Ca2Mg2CuP3 (P6_3/mmc) by r2SCAN -> V/N 20.2 Å3/atom
C4H6N2O3 (P212121) by r2SCAN+rVV10 -> V/N 8.8 Å3/atom; vs observed: volume = 9.56 Å³/atom (293 K, diffraction)
KTi2Br8 (P-1) by r2SCAN+U+rVV10 -> V/N 34.7 Å3/atom
Sc5Mg4 (I4/mmm) by r2SCAN -> V/N 23.9 Å3/atom
BaYCuSi3 (Fmmm) by r2SCAN -> V/N 21.9 Å3/atom
Mn12O5F19 (P1) by r2SCAN+U -> V/N 12.1 Å3/atom
Zr10RhSb5 (I422) by r2SCAN -> V/N 21.7 Å3/atom
Rb2HgTeS (P21/m) by r2SCAN+rVV10 -> V/N 37.8 Å3/atom